First-principles data

HSE06 run on wurtz-stannite MnCu₂SiS₄ finished: calculated band gap = 2.52 eV
PBEsol run on ZrTi₂W [P4/mmm] finished: resistivity times mean free path, ρλ (in the basal plane) = 5.151 10⁻¹⁶ Ω m², resistivity times mean free path, ρλ (along c) = 9.399 10⁻¹⁶ Ω m²
r2SCAN run on lithium cadmium borate [P1̄] finished: volume = 11.0 Å³/atom; vs experimental value: volume = 10.99 Å³/atom (diffraction)
LDA run on Ge₂S₂SeTe [P3m1], lattice fixed to that of Sn₂S₂SeTe finished: calculated band gap = 0.00 eV
HSE06 run on AgZnVO₄ [I4̄], +1.6% isotropic strain within the (100) plane finished: calculated smallest direct gap = 4.165 eV, energy relative to the unstrained cell = 1.860 meV/atom, mean in-plane stress, positive in tension = 1.196 GPa
LDA run on V₃WAl₂C₂ [P3m1] finished: density of states within about 0.2 eV of the Fermi level = 0.549 states/eV per atom
PBEsol run on AgAl₃As₂Se₂ [P4̄m2] finished: elastic Debye temperature = 282.1 K
PBEsol run on V₄CP₂N [P3̄m1] (remark: without LO-TO splitting) finished: highest zone-center phonon frequency = 670 cm-1
HSE06 run on ordered In₀.₇₅Al₀.₂₅Sb [Amm2] finished: lattice constant a = 4.563 Å, lattice constant b = 9.123 Å, lattice constant c = 12.89 Å, density = 5.314 g/cm³, mean distance to the nearest neighbour = 2.753 Å, mean distance from In to its 4 nearest neighbours = 2.820 Å
r2SCAN+D3(BJ)-ATM run on tetradymite-type Bi₂Te₂Se, uniaxial strain ∥ [11̄00]: +1.5% finished: calculated band gap = 0.50 eV; vs experimental value: unstrained Bi2Te2Se (kawazulite, rhombohedral tetradymite-type, R-3m): band gap = 0.3 eV (single crystal, 295 K, infrared reflectance with Kramers-Kronig analysis)
r2SCAN run on MnNiIrSn [Pmmm] finished: calculated band gap = 0.00 eV
r2SCAN run on CaPd₂AsP₃ [Imm2], +1.2% isotropic strain within the (001) plane finished: lattice constant a = 5.521 Å, lattice constant b = 7.151 Å, lattice constant c = 7.149 Å, density = 4.951 g/cm³, mean distance to the nearest neighbour = 2.385 Å, shortest distance from Pd to its first shell of neighbours = 2.368 Å
GW (G0W0@r2SCAN) run on Zn₃S₂Se [Cmc2₁] finished: calculated band gap = 3.31 eV
PBEsol run on BaHfIrAl [F4̄3m] finished: lowest optical phonon at the zone centre (negative if imaginary) = 91.28 cm⁻¹
HSE06 run on Hg₄SSeTe₂ [I4̄2m], uniaxial strain ∥ [110]: -1.2% finished: energy relative to the unstrained cell = 0.527 meV/atom, uniaxial stress, positive in tension = -0.523 GPa
r2SCAN run on copper selenophosphate [I4̄2m] (remark: without LO-TO splitting) finished: highest zone-center phonon frequency = 354 cm-1
optB86b-vdW run on Ti₆O [P3̄1m] finished: density of states within about 0.2 eV of the Fermi level = 0.788 states/eV per atom
r2SCAN+SOC run on TaPt₂Ag [P4/mmm], lattice fixed to that of HfPt₂Ag finished: density of states within about 0.2 eV of the Fermi level = 0.622 states/eV per atom, mean Fermi velocity = 4.116 10⁵ m/s
PBEsol run on In₃B₃As₂Sb₄ [P3m1] finished: volume = 22.6 Å³/atom
PBEsol run on GePbS4 [I-4] finished: shear modulus (Hill average) = 7.91 GPa, Young's modulus (Hill average) = 19.86 GPa, elastic constant C11 = 24.34 GPa, elastic constant C12 = 1.39 GPa, elastic constant C13 = 17.85 GPa
PBEsol run on Be₄SiC₃N₈ [C2] (remark: doubtful: the cell and its end members may not have kept one structure) finished: energy of mixing from BeCN2 and BeSiN2 in the I-42d structure = 222.9 meV/atom
vdW-DF2 run on NaLiMgTe₂ [P3m1] finished: volume = 30.2 Å³/atom
HSE06 run on PdAuCu [I4mm] finished: density of states within about 0.2 eV of the Fermi level = 0.220 states/eV per atom, mean Fermi velocity = 11.37 10⁵ m/s
PET-OMAD-S (machine-learned potential) run on Nb5TaSn2 [P-4m2] finished: lowest optical phonon at the zone centre (negative if imaginary) = 82.48 cm⁻¹
PBEsol run on CaZn₃Se₃Te [R3m] finished: formation energy = -0.80 eV/atom
PET-OMAD-S (machine-learned potential) run on NaScRuH6 [F-43m] finished: bulk modulus = 72 GPa
PBEsol run on RbBiSeTe [R3m] (remark: without LO-TO splitting) finished: highest zone-center phonon frequency = 143 cm-1
r2SCAN+SOC run on TaMo₃Ru₄Au₄ [Imm2] finished: density of states within about 0.4 eV of the Fermi level = 0.665 states/eV per atom
r2SCAN run on LaPtTe [P6̄m2] finished: resistivity times mean free path, ρλ (in the basal plane) = 24.90 10⁻¹⁶ Ω m², resistivity times mean free path, ρλ (along c) = 10.22 10⁻¹⁶ Ω m²
BEEF-vdW run on Al₄N₂AsSb [Pmm2] finished: volume = 16.9 Å³/atom
PET-OMat-S+D3(BJ) (machine-learned potential) run on HfSeS [P2/m] finished: mean lattice thermal conductivity at 300 K = 6.890 W/(m K), mean lattice thermal conductivity at 300 K with a single isotope of each element = 6.942 W/(m K)
PET-OMat-S (machine-learned potential) run on Nb₆Pt₃Cu₂Ni [C2/m] finished: shear modulus (Hill average) = 77.66 GPa, Young's modulus (Hill average) = 204.7 GPa, highest zone-centre vibration of the computed cell = 251.5 cm⁻¹, energy of mixing from Nb2PtNi and Nb2PtCu in the P4/mmm structure = -0.387 meV/atom, Poisson's ratio (Hill average) = 0.318, longitudinal speed of sound in a polycrystal = 4.989 km/s